Compound; Symmetry; Method; Bulk modulus [GPa]; lab value
orthorhombic MgSeO3; Pnma, No. 62; r2SCAN+rVV10; 99; -
tetragonal Cu16MgFe7Sn8Se32; I-42m, No. 121; DFT (r2SCAN); 63; -
rhombohedral DyAgO2; R-3m, No. 166; DFT (r2SCAN); 119; -
cubic MoGe; P2_13, No. 198; r2SCAN+rVV10; 207; -
monoclinic Zn2P2S6; C2/m, No. 12; r2SCAN+rVV10; 36; -
monoclinic Ba5SrO6; C2/m, No. 12; r2SCAN+rVV10; 81; -
Mn3In2Cl8; C2/m; r2SCAN+U+rVV10; 22; -
cubic LiPdBi; F-43m, No. 216; DFT (r2SCAN); 67; -
monoclinic Ta11MoSi24; C2, No. 5; DFT (r2SCAN); 198; -
orthorhombic La3Ni2Si3; Cmcm, No. 63; DFT (r2SCAN); 65; -
tetragonal Mo2MnB2; P4/mbm, No. 127; DFT (r2SCAN); 276; -
monoclinic Zr2TaTe6; C2/m, No. 12; DFT (r2SCAN); 21; -
orthorhombic Pb27TiSn8Te36; Pmm2, No. 25; r2SCAN+rVV10; 40; -
tetragonal SrAu6; I4/mmm, No. 139; DFT (r2SCAN); 108; -
monoclinic ZnHf6N3; P2_1/m, No. 11; r2SCAN+rVV10; 172; -
orthorhombic FeNi5Al2; Cmmm, No. 65; DFT (r2SCAN); 193; -
W3Mn3C; Fd-3m; DFT (r2SCAN); 206; -
tetragonal MnGa2; P4/mmm, No. 123; DFT-PBEsol; 115; -
orthorhombic PrCu3Ga2; Cmmm, No. 65; DFT (r2SCAN); 108; -
tetragonal DyNiGa5; P4/mmm, No. 123; DFT (r2SCAN); 91; -
Mg8GaSb7F40; P1; DFT (r2SCAN); 47; -
rhombohedral CdAl4As4S; R3m, No. 160; r2SCAN+rVV10; 74; -
cubic CaAu; Pm-3m, No. 221; DFT (r2SCAN); 56; -
Zn2BeO3; Imm2; r2SCAN+rVV10; 171; -
monoclinic V16NSe15; Cm, No. 8; DFT (r2SCAN); 86; -
monoclinic HfO2; P2_1/c, No. 14; r2SCAN+rVV10; 193; bulk modulus = 195 GPa (X-ray diffraction under pressure)
Sc3Ga5; Pnma; r2SCAN+rVV10; 89; -
cubic pyrochlore Sc2Ge2O7; -; r2SCAN+rVV10; 239; -
hexagonal TiNbGa; P6_3/mmc, No. 194; DFT (r2SCAN); 154; -
rhombohedral Sn5Te6; R-3m, No. 166; DFT (r2SCAN); 29; -
triclinic LiMoS2; P-1, No. 2; r2SCAN+rVV10; 91; -
CaY3; P-6m2; DFT (r2SCAN); 33; -